Computed values

compound, symmetry, experiment, theory, remark, volume [Å³ per atom]
orthorhombic Cs2ZnGe3Se8, P212121, "volume 30.14 Å³/atom (293 K, diffraction)", RPBE, it relaxed far from the starting structure, 38.8
C15 HfMo2, -, volume 17.93 Å³/atom (diffraction), r2SCAN0, -, 17.7
tetragonal CoGa3, P42/mnm, volume 15.33 Å³/atom (diffraction), "MACE-MPA-0 (a learned potential that was trained on PBE), at its own relaxed structure and not DFT's", -, 15.7
β-Ag2Te, -, volume 22.61 Å³/atom (diffraction), revPBE, -, 24.3
cubic CeRu4P12, Im-3, -, OFR2, -, 15.3
Bi2MoO6, P21/c, Bi2MoO6 (Pca21): volume 13.59 Å³/atom (diffraction), r2SCAN+D4, -, 15.0
α-ThSi2-type LaSi2, -, -, RPBE, -, 22.3
cubic EuTiO3, Pm-3m, volume 11.91 Å³/atom (diffraction), B3LYP, -, 12.1
CdCl2-type NiI2, R-3m, -, r2SCAN+D3, -, 29.4
hexagonal Laves phase ScOs2, -, -, PBE, -, 16.8
orthorhombic SbSBr, Pnma, volume 26.01 Å³/atom (diffraction), OFR2, -, 26.9
rhombohedral Sb2Te3, -, volume 31.24 Å³/atom (diffraction), B3LYP, it relaxed far from the starting structure, 48.5
clathrate-I Ba4Cu3Ge20, -, volume 22.53 Å³/atom (diffraction), optB86b-vdW, -, 22.7
phenacite-type Zn2GeO4, -, volume 13.41 Å³/atom (diffraction), HSE06, -, 13.4
monoclinic Na2CdGe2S6, Cc, "volume 23.99 Å³/atom (296 K, diffraction)", r2SCAN, -, 24.4
orthorhombic CsDyCdSe3, Cmcm, "volume 31.00 Å³/atom (153 K, diffraction)", rVV10, -, 31.9